{"compound": "Y2O3", "space_group": "Pbcn, #60", "system": "under an applied pressure of 15 GPa", "lab value": "Y2O3 (Ia-3) at ambient pressure: band gap 5.6 eV (approximate value)", "method": "DD-r2SCANH", "computed smallest valence-to-conduction band gap at the same k-point [eV]": 7.233}
{"compound": "HfWN2", "space_group": "P-6m2, #187", "method": "PBEsol", "bulk modulus K [GPa]": 272}
{"compound": "Cu2AuSn2", "space_group": "P3m1, #156", "method": "HSE06", "computed Eg [eV]": 0.00}
{"compound": "CsRbLi2Hg2Se4", "space_group": "Cmm2", "system": "on the lattice of CsRbLi2Hg2Te4", "method": "RS-DDH", "computed smallest valence-to-conduction band gap at the same k-point [eV]": 3.588}
{"compound": "SnPt3O8", "space_group": "C2/m", "method": "PBEsol", "average electron effective mass [m_e]": 1.48}
{"compound": "Bi6S2Se2Te5", "space_group": "C2/m", "method": "r2SCAN+D3(BJ)", "a-axis length [Å]": 22.03, "unit-cell edge length b [Å]": 4.248, "c-axis length [Å]": 10.67, "volumetric mass density [g/cm^3]": 7.259, "mean nearest-neighbour distance [Å]": 2.925, "conventional-cell β [deg]": 104.5}
{"compound": "Cs2TeCl4I2", "space_group": "I4/m", "method": "r²SCAN", "a-axis length [Å]": 8.045, "c-axis length [Å]": 10.51, "volumetric mass density [g/cm^3]": 3.852, "mean nearest-neighbour distance [Å]": 2.936}
{"compound": "MgHgSe2", "space_group": "I-42d, #122", "system": "[001] axis strained by +2%, remaining dimensions unchanged", "method": "TM", "strain-induced change in total energy [meV per atom]": 2.034, "uniaxial tensile stress (negative in compression) [GPa]": 1.203}
{"compound": "SrGa2O4", "space_group": "P21", "system": "on the lattice of SrAl2O4", "lab value": "unstrained SrGa2O4 (phase not stated): optical gap 4.7 eV (optical absorption)", "method": "HSE06", "computed Eg [eV]": 4.97}
{"compound": "TaMoRhPt", "space_group": "Pmmm, #47", "method": "r²SCAN", "remark": "without LO-TO splitting", "highest phonon wavenumber at q = 0 (without LO–TO splitting) [cm^-1]": 216}
{"compound": "BiSeO", "space_group": "I4/mmm, #139", "method": "PBEsol", "remark": "without LO-TO splitting", "highest phonon wavenumber at q = 0 (without LO–TO splitting) [cm^-1]": 390}
{"compound": "AgAlTe2", "space_group": "P4_2/m, #84", "method": "PBEsol+D3(BJ)", "harmonic mean of the directional hole effective masses [m_e]": 0.374}
{"compound": "Ti2NbAu", "space_group": "P4/mmm, #123", "method": "r²SCAN", "atomic volume [Å³ per atom]": 17.0}
{"compound": "Zr3Co", "space_group": "Cmcm", "method": "HSE06", "D(E) averaged from about 0.2 eV below to about 0.2 eV above EF [states/eV per atom]": 0.876}
{"compound": "CsNa2Bi", "space_group": "Pmmn, #59", "system": "under an applied pressure of 6 GPa", "method": "PBEsol", "remark": "doubtful: the result may have an error that comes from the set-up or the analysis", "lowest Γ-point phonon frequency excluding acoustic modes (imaginary reported as negative) [cm^-1]": 51.53}
{"compound": "Ta3V", "space_group": "Cmcm", "method": "AM05", "D(E) averaged from about 0.2 eV below to about 0.2 eV above EF [states/eV per atom]": 1.436}
{"compound": "SrLaPd2As2", "space_group": "C2/m, #12", "method": "PET-OMat-S (machine-learned potential)", "atomic volume [Å³ per atom]": 23.5}
{"compound": "Ti2FeIr2PdAl2", "space_group": "P-4m2, #115", "system": "+2% equibiaxial strain in (001)", "method": "SevenNet-l3i5 (machine-learned potential)", "remark": "without LO-TO splitting", "highest phonon wavenumber at q = 0 (without LO–TO splitting) [cm^-1]": 335}
{"compound": "VTaCO", "space_group": "P-6m2", "method": "r²SCAN", "D(E) averaged from about 0.2 eV below to about 0.2 eV above EF [states/eV per atom]": 0.654, "Fermi velocity averaged over the Fermi surface [10⁵ m/s]": 3.076, "direction-averaged Drude plasma frequency [eV]": 4.248, "intraband plasma energy for polarisation parallel to the basal plane [eV]": 4.152, "c-axis unscreened plasma energy [eV]": 4.434, "direction-averaged ρλ [10⁻¹⁶ Ω m²]": 10.79}
{"compound": "CoNi3", "space_group": "I4/mmm, #139", "method": "r²SCAN", "atomic volume [Å³ per atom]": 10.5}
{"compound": "TaTiC", "space_group": "Cm, #8", "method": "PET-OMat-S (machine-learned potential)", "ΔHf [eV atom⁻¹]": -0.63}
{"compound": "MnGaGe", "space_group": "P4/nmm", "system": "-2.4% biaxial strain in the (100) plane", "lab value": "unstrained MnGaGe (P4/nmm): saturation moment per atom 0.5533 μB (4.2 K, saturation magnetization)", "method": "rVV10", "magnetic moment per atom [Bohr magnetons per atom]": 0.59}
{"compound": "AuPbSb", "space_group": "F-43m", "method": "r²SCAN", "remark": "without LO-TO splitting", "highest phonon wavenumber at q = 0 (without LO–TO splitting) [cm^-1]": 82}
{"compound": "Hf4Pd", "space_group": "I4/mmm, #139", "system": "keeping the Ti4Pd lattice", "method": "BLYP", "D(E) averaged from about 0.2 eV below to about 0.2 eV above EF [states/eV per atom]": 0.785}